Simulation summary

| Compound | Space group | Case | Functional | Remark | Result | measured |
|---|---|---|---|---|---|---|
| BaAg2SiTe2SSe | Cm, No. 8 | - | PBEsol | - | ΔE_f -0.65 eV per atom | - |
| B3PAsSb | P3m1, No. 156 | at a pressure of 4 GPa | HSE06 | - | volume 13.9 A^3/atom | - |
| Ba3VSe5 | I4/mcm | - | r²SCAN | - | volume 30.7 A^3/atom | - |
| ordered Mg0.25Cd0.75Te | Pmm2, No. 25 | +1.2% shear deformation between [001] and [010] | HSE06 | without LO-TO splitting | highest Γ-point phonon frequency 251 cm⁻¹ | - |
| ordered Sc0.6Al0.4N | R-3m, No. 166 | +1% (0001) biaxial strain | HSE06 | - | a 3.092 Å; lattice parameter c 37.06 Å; crystal density 4.203 g/cm3; average distance from each atom to its closest neighbor 2.152 Å; minimum distance from N to its nearest neighbors 2.111 Å; longest N–X distance (X = first-shell neighbor) 2.215 Å | - |
| ordered Mg0.5Cd0.5Se | P-4m2, No. 115 | - | rVV10+SOC | - | volume 28.3 A^3/atom | - |
| LaIrSi3 | I4mm, No. 107 | - | optB86b-vdW+U | - | electronic density of states near the Fermi level (within about 0.2 eV) 0.328 states/eV per atom | - |
| ordered In0.5Ga0.5N | P3m1, No. 156 | -1% [0001] uniaxial strain | HSE06 | - | computed bandgap 1.53 eV | In0.5Ga0.5N (alloy, wurtzite, P63mc): band gap 1.75 eV (film, 295 K, optical absorption) |